First-principles data

Cu3TeS3Cl (space group No. 160) by HSE06 -> volume 20.5 Å³/atom; vs lab value: volume 20.34 Å³/atom (293 K, diffraction)